At the r2SCAN level, SiH$_4$ (space group Cmcm) shows a D(E) averaged from about 0.2 eV below to about 0.2 eV above E$_F$ of 0.129 states/eV per atom. At the LDA level, TiSnPb$_2$O$_6$ (space group P4mm) shows a theoretical density of 8.864 g cm⁻³, an average distance from each atom to its closest neighbor of 2.068 Å, a cell length a of 3.964 Å, a cell parameter along the c axis of 8.070 Å and a mean bond length between the Sn site and its 5 nearest neighbours of 2.007 Å. According to PBEsol, NiPd (space group R$\bar{3}$m) has a net spin moment of 0.5 μB per atom. At the r2SCAN level, ordered In$_{0.75}$Ga$_{0.25}$P (space group Cm) (+1.5% (001) biaxial strain) shows a CBM effective mass of 0.08 m_e. According to PW91, Cu$_{11}$Ag$_3$Ir$_2$ (space group P3m1) has a D(E) averaged from about 0.4 eV below to about 0.4 eV above E$_F$ of 0.438 states/eV per atom. According to MACE-MPA-0 (machine-learned potential), V2MoRu (space group Fm-3m) (at 6 GPa) (remark: without LO-TO splitting) has a highest optical phonon frequency at Γ of 264 cm-1. According to PW91, SnC$_5$Si$_2$ (space group P3m1) has an enthalpy of formation of 0.8 eV atom⁻¹. According to WC, hexagonal WSi$_2$ (+2.4% (0001) biaxial strain) has a cell volume per atom of 14 Å^3/atom. As measured, unstrained WSi2 (I4/mmm) has a volume of 13.48 Å³/atom (diffraction). At the PBE+U level, 4H-MnBaO$_3$ (+3% (11$\bar{2}$0) biaxial strain) (remark: not the ground state) shows a largest local spin magnetic moment μ$_{spin}$ of 3.079 μB. When MnBaO3 (P63cm) is measured, the ordered moment is 1.31 μB (for Mn, at 1.7 K, by neutron diffraction, on a powder). According to r2SCAN, a free-standing 2D crystal of ReMoWS$_6$ (uniaxial strain ε$_{yy}$ = +1.2%, y in-plane and ⊥ shortest lattice vector) has a cell length a of 3.164 Å, a b-axis length of 17.00 Å, an average distance from each atom to its closest neighbor of 2.389 Å, a thickness between the outermost atoms of 3.123 Å, a d$_{min}$(W–first shell) of 2.408 Å and a longest W bond length in the first coordination shell of 2.414 Å. At the WC level, Nb$_4$CN$_2$ (space group I4/mmm) shows a D(E) averaged from about 0.2 eV below to about 0.2 eV above E$_F$ of 0.468 states/eV per atom. According to LAK, InBAsSb (space group Pmm2) (4.5 GPa) has a D(E) averaged from about 0.2 eV below to about 0.2 eV above E$_F$ of 0.294 states/eV per atom and an average electron speed at the Fermi level of 7.810 10⁵ m/s. At the PBE+D3 level, KO3Br (space group R3m) shows a calculated smallest direct gap of 3.561 eV. At the r2SCAN level, PtNi$_3$ (space group Pm$\bar{3}$m) (same cell size and shape as Ni$_3$Fe) shows a net spin moment of 0.7 μB per atom. Experiment gives unstrained PtNi3 (Cu3Au type, Pm-3m) a saturation moment per atom of 0.415 μB (0 K, ordered state). According to PBEsol, PtGe (space group F$\bar{4}$3m) has a cell volume per atom of 21 Å^3/atom. Measurements on PtGe (Pnma) find a volume of 16.14 Å³/atom (diffraction). According to LDA, TiAs (space group Fm$\bar{3}$m) has an elastic constant C$_{44}$ of 44.74 GPa. At the r2SCAN level, TiCa$_3$CAs$_2$ (space group P$\bar{6}$m2) shows a calculated band gap E$_g$ of 0.0 eV. According to vdW-DF, MgNi$_4$Ge (space group P$\bar{6}$m2) has a D(E) averaged from about 0.2 eV below to about 0.2 eV above E$_F$ of 0.698 states/eV per atom. At the PBEsol level, Cd$_5$LiO$_3$F$_5$ (space group R3m) (-0.5% (0001) biaxial strain) shows an out-of-plane strain ε$_⊥$ for the (0001) orientation of 0.566 %. At the PBE level, NiCoFe (space group I4mm) (+2% (100) biaxial strain, out-of-plane dimension fixed) (remark: doubtful) shows an elastic strain energy of 10.24 meV per atom. According to PET-OMAD-S (machine-learned potential), Nb$_3$Ru$_2$N$_5$ (space group R$\bar{3}$m) (remark: without LO-TO splitting) has a highest optical phonon frequency at Γ of 610 cm-1. According to SevenNet-l3i5 (machine-learned potential), SnGa$_2$CdO$_6$ (space group P$\bar{6}$m2) (remark: without LO-TO splitting) has a highest optical phonon frequency at Γ of 634 cm-1. At the r2SCAN level, ordered Mg$_{0.5}$Zn$_{0.5}$O (space group Pmn2$_1$) (remark: doubtful) shows a hole effective mass (harmonic mean over directions) of 0.950 m_e. According to PBEsol, SnSi$_2$ (space group Cm) has an enthalpy of formation of 0.1 eV atom⁻¹. At the vdW-DF-cx level, a free-standing 2D crystal of ordered MoS$_{1.5}$Se$_{0.5}$ (in-plane strain: +1%, biaxial) (remark: doubtful) shows an EA of 4.5 eV. At the PBE level, Sn$_2$NbTl (space group P6$_3$mc) (same cell size and shape as TlNbGe$_2$) shows an average distance from each atom to its closest neighbor of 2.829 Å and a mean first-shell distance at the Sn site of 2.876 Å. At the PBEsol level, ordered Ga$_{0.5}$Al$_{0.5}$As (space group Pmc2$_1$) shows a theoretical density of 4.452 g cm⁻³ and an average distance from each atom to its closest neighbor of 2.457 Å. According to PBE, SnMnSe$_3$ (space group R3) (uniaxial strain ε = -2% along [0001]) has a net spin moment of 0.7 μB per atom. At the PBEsol level, K2PtCl6-type TiRb$_2$Cl$_6$ (remark: without LO-TO splitting) shows a highest optical phonon frequency at Γ of 329 cm-1. At the r2SCAN+SOC level, Al$_2$InAs$_2$Sb (space group P3m1) shows an enthalpy of formation of -0.4 eV atom⁻¹. At the HSE06@PBE level, MgSeO4 (space group Cmcm) (-1.5% biaxial strain in the (001) plane) shows a calculated smallest direct gap of 5.038 eV. At the PBE level, Cu$_5$YBa$_2$S$_6$ (space group C2/m) (+1.5% (100) biaxial strain) shows a hole effective mass (harmonic mean over directions) of 0.813 m_e, an elastic strain energy of 3.027 meV per atom and an average of the two in-plane principal stresses (tension taken as positive) of 1.631 GPa.